[r²SCAN+D4] tetragonal ordered Cd0.5Mg0.5S (P4/mmm, tetragonal): formation energy = -1.24 eV/atom
[PET-OMAD-S (machine-learned potential)] cubic LiHfRhSi (F-43m, cubic): formation energy = -0.77 eV/atom
[r²SCAN] Lu2BiTe (R-3m): formation energy = -1.12 eV/atom
[PET-MAD-S 1.6 (machine-learned potential)] Ge5HfN8 (R-3m): formation energy = -0.29 eV/atom
[r²SCAN+rVV10] rhombohedral SrCoF6 (R-3m, rhombohedral): formation energy = -2.81 eV/atom
[PET-OMat-S (machine-learned potential)] orthorhombic InAlPSb (Pmc21, orthorhombic): formation energy = -0.21 eV/atom
[PBEsol] BaTiIrGa (F-43m): formation energy = 0.12 eV/atom
[PET-OMat-S (machine-learned potential)] orthorhombic Ti2CN (Pmma, orthorhombic): formation energy = -1.19 eV/atom
[MACE-MPA-0 (machine-learned potential)] tetragonal TaRu2Al (I-4m2, tetragonal): formation energy = -0.35 eV/atom
[PBEsol] Ag2HgGeSe4 (I-42m): formation energy = -0.17 eV/atom
[r²SCAN+D4] CuAgSe4O10 (P-1): formation energy = -0.72 eV/atom
[LAK] tetragonal Hf3Se2 (I4/mmm, tetragonal) (remark: doubtful: it includes the strain energy of another functional's geometry): formation energy = -0.95 eV/atom
[mBEEF] rhombohedral NaRhO2 (R3m, rhombohedral): formation energy = -1.40 eV/atom
[PBEsol] tetragonal Pt2CuGa (I4/mmm, tetragonal): formation energy = -0.49 eV/atom
[PBEsol] tetragonal MgPbHg2S4 (I-42m, tetragonal): formation energy = -0.51 eV/atom
[PBEsol] Cs2Au6Se3S (Cm): formation energy = -0.41 eV/atom
[HSE06] tetragonal InRh2NiC (P4/mmm, tetragonal): formation energy = -0.26 eV/atom
[HSE06] tetragonal PdNiCu4 (P4/mmm, tetragonal): formation energy = -0.01 eV/atom
[r²SCAN+rVV10] monoclinic Sn2PtSeS5 (Cm, monoclinic): formation energy = -0.58 eV/atom
[HSE06] tetragonal LuTi2InC (P4/mmm, tetragonal): formation energy = -0.55 eV/atom
[r²SCAN] Ir4GeSi (P4mm): formation energy = -0.07 eV/atom
[r²SCAN] trigonal ordered Al0.25Ga0.75P (P3m1, trigonal): formation energy = -0.57 eV/atom
[PBEsol] LaGaOS2 (Pbcm): formation energy = -1.97 eV/atom
[LDA] cubic strontium disilicide: formation energy = -0.44 eV/atom; vs measured: SrSi2 (I41/amd): formation enthalpy = -120.9 kJ/mol (298 K, Knudsen effusion mass spectrometry and weight loss)
[RPA@r²SCAN] CrB-type niobium monoboride (Cmcm, orthorhombic): formation energy = -0.84 eV/atom
[optB88-vdW] tetragonal Zr4Ta4Se3S (I4mm, tetragonal) (remark: doubtful: it includes the strain energy of another functional's geometry): formation energy = -0.88 eV/atom
[MACE-MPA-0 (machine-learned potential)] cubic Ni2AgSb (Fm-3m, cubic): formation energy = 0.02 eV/atom
[r²SCAN] In2Al4P5Bi (P3m1): formation energy = -0.44 eV/atom
[r²SCAN] LaYSn2 (Amm2): formation energy = -0.87 eV/atom
[PBEsol] tetragonal Na2TlPS4 (I-42m, tetragonal): formation energy = -0.72 eV/atom
[HSE06] ZnCuGaAl (Cmme) (remark: doubtful: it includes the strain energy of another functional's geometry): formation energy = -0.01 eV/atom
[PET-OMat-S (machine-learned potential)] trigonal Au2GeSTe2 (P3m1, trigonal): formation energy = -0.02 eV/atom